HfSn$_{2}$PtS$_{8}$ (P3m1, No. 156), +3.6% (0001) biaxial strain, out-of-plane dimension fixed / GW (G₀W₀@HSE06) / calculated E$_{g}$^dir: 2.346 eV / optical transition energy (median): 5.594 eV
gittinsite (CaZrSi$_{2}$O$_{7}$) / GW (G₀W₀@HSE06) / calculated E$_{g}$^dir: 7.895 eV
Mg4Sn4TeSSe6 (Cm), on the lattice of Mg4Zn4TeSSe6 / hybrid DFT (HSE06) / calculated E$_{g}$^dir: 0.941 eV
orthorhombic MgSiN2 (Pna21) / mBJ / calculated E$_{g}$^dir: 5.927 eV [experiment: MgSiN2 (Pna21): smallest direct gap = 6.35 eV (film, optical transmittance)]
monoclinic Cu2GeS3 (Cc) / GLLB-SC / calculated E$_{g}$^dir: 1.168 eV [experiment: band gap = 1.65 eV (powder, 295 K, quantum-efficiency edge)]
CS2 (P42/mnm), at 4.5 GPa / DD-r2SCANH / calculated E$_{g}$^dir: 3.943 eV
B$_{7}$NP$_{3}$As$_{3}$ (R3m, No. 160) / DFT (r2SCAN) (remark: doubtful: the gap is so narrow that the bands may be crossed or inverted) / calculated E$_{g}$^dir: 0.087 eV
BaAgPS$_{4}$ (I$\bar{4}$, No. 82) / DFT (LDA) / calculated E$_{g}$^dir: 2.396 eV
AlGa$_{3}$S$_{4}$I$_{4}$ (Cm, No. 8) / GW (G₀W₀@r2SCAN) / calculated E$_{g}$^dir: 3.148 eV
double perovskite Ba$_{2}$ZnUO$_{6}$ / hybrid DFT (HSE06) / calculated E$_{g}$^dir: 3.734 eV
Tl$_{2}$Ni$_{3}$Se$_{4}$ (Fmmm, No. 69), strained +2.4% in shear between [010] and [100] / hybrid DFT (HSE06) / calculated E$_{g}$^dir: 1.076 eV / E$_{strained}$ − E$_{unstrained}$: 0.334 meV per atom / shear stress component: 0.237 GPa
RbTaP2O8 (C2/m), +0.5% uniaxial strain along [001] / DFT (r2SCAN) / calculated E$_{g}$^dir: 4.005 eV